| Compound | Space group | System | experiment | Theory | Remark | Result |
|---|---|---|---|---|---|---|
| tetragonal ordered Mg₀.₇₅Zn₀.₂₅O | I4/mmm | share: 41.5 | - | HSE06's form, relaxed | - | hybrid-functional self-trapping energy of a hole at the hybrid-relaxed geometry 0.00 eV; depth of the self-localised hole's energy level in the relaxed hybrid-functional calculation 0.00 eV |
| cubic perovskite RbPdF₃ | - | - | - | PBEsol | - | frontier d-electron bandwidth W 3.48 eV; largest hopping integral in the frontier d bands 0.471 eV; spread in frontier d-orbital energies ε_d 1.29 eV; constrained-RPA on-site interaction U for the frontier d manifold 6.0 eV; Hund's exchange J_H of the frontier d bands from constrained RPA 0.40 eV; U/W (cRPA, frontier d bands) 1.73 |
| cubic KMoO₃ | Pm3̄m | wavelength: 1064, thickness: 10 | - | r2SCAN | - | color coordinate b* 35; CIELAB chroma C*_ab 77; flat-surface solar absorptance 36 %; visible light transmittance of a 10 nm thick film 97 %; width of the hyperbolic energy window 0.00 eV |
| cubic Pb₃Bi | Pm3̄m | resistance: 4, gap: 1.91 | - | scqubits | - | limiting temperature of the qubit 1.3 K; common logarithm of the relaxation time in μs that quasiparticles allow at 0.5 K 14.1 |
| rutile GeO2 | P42/mnm | density: 18, kelvin: 300, masses: electron 0.27 hole 1.37 | - | the equilibrium of free and self-trapped holes | - | Fermi level relative to the VBM at room temperature 0.47 eV; percentage of dopant charge neutralized by native defects 99 % |
| wurtzite ZnS | P63mc | - | - | PBE+D3 | - | energy of the magnesium compound's zinc blende above its rock salt in PBE+D3 203 meV per formula unit; energy of the host's rock salt above its zinc blende in PBE+D3 501 meV per formula unit |
| SiF4 | I-43m | - | - | r2SCAN+rVV10 | - | magnitude of the lattice energy 41.6 kJ mol⁻¹; lattice energy without the van der Waals correction 22.0 kJ mol⁻¹ |
| trigonal Eu₂MgH₆ | P3̄m1 | - | - | r2SCAN | - | volumetric mass density 5.44 g/cc; energy relative to competing phases 7 meV atom⁻¹; cohesion energy 2.78 eV per atom |
| cubic perovskite SrNbO₃ | - | wavelength: 1064, mass: 1.27 | - | PBEsol bands without spin | - | band-structure plasma energy of the conduction electrons 4.27 eV; plasma edge from the band structure 1.94 eV; ε′ (1064 nm, band-structure calculation) -9.2; Im ε(λ = 1064 nm) from the electronic bands 1.2 |
| cubic perovskite NaMoO₃ | - | - | - | PBEsol | - | frontier d-electron bandwidth W 4.03 eV; largest hopping integral in the frontier d bands 0.447 eV; spread in frontier d-orbital energies ε_d 0.00 eV; constrained-RPA on-site interaction U for the frontier d manifold 2.8 eV; Hund's exchange J_H of the frontier d bands from constrained RPA 0.29 eV; U/W (cRPA, frontier d bands) 0.70 |
| trigonal ordered Mg₀.₅Zn₀.₅O | P3m1 | - | - | DD-RSH-CAM with spin-orbit coupling | - | theoretical excess of the smallest direct bandgap over the fundamental bandgap at the DD-RSH-CAM level 0.00 eV; range-separation parameter of the model dielectric function 1.37 Å⁻¹ |
| LiMnPO4 | Pnma | - | density = 3.542 g/cm³ (lithiophyllite, X-ray cell) | r2SCAN | - | volumetric mass density 3.48 g/cc; cohesion energy 5.23 eV per atom |
| wurtzite ZnO | P6₃mc | start: r²SCAN | band gap = 3.4 eV | GW (G0W0@r2SCAN) | - | theoretical band-gap energy 2.9 eV |
| In3GaP4 | P-43m | gap: own, wavelength: 589 | - | Independent particles on r2SCAN's bands | - | photon energy at which the absorption coefficient reaches 1 μm⁻¹ 1.29 eV; index of refraction n(λ → ∞) at the independent-particle level 3.14 |
| PbBi | P-6m2 | - | - | r2SCAN | - | atomic volume 31 Å³/atom |
| wurtzite AlN | - | O incorporated on the N sublattice | - | HSE06's form, relaxed | - | hybrid-functional donor level depth below the CBM for the relaxed defect 0.72 eV; hybrid-functional acceptor charge transition level above the valence band edge at the hybrid-relaxed geometry 5.68 eV; hybrid-functional deepest level of the relaxed defect, measured from the nearer band edge 0.72 eV |
| monoclinic La₂MnPdO₆ | P2₁/c | - | - | r2SCAN | the magnetic order is undecided | max. atomic moment 2.62 μ_B; μ_0M 0.00 T; energy of the lowest non-ferromagnetic order relative to the ferromagnetic state -1 meV per magnetic atom |
| In2GaP3 | Imm2 | - | - | r2SCAN | - | atomic volume 24 Å³/atom |
| cubic SrMoO3 | Pm-3m | - | - | PBEsol | - | frontier d-electron bandwidth W 3.73 eV; largest hopping integral in the frontier d bands 0.402 eV; spread in frontier d-orbital energies ε_d 0.00 eV; constrained-RPA on-site interaction U for the frontier d manifold 2.9 eV; Hund's exchange J_H of the frontier d bands from constrained RPA 0.29 eV; U/W (cRPA, frontier d bands) 0.79 |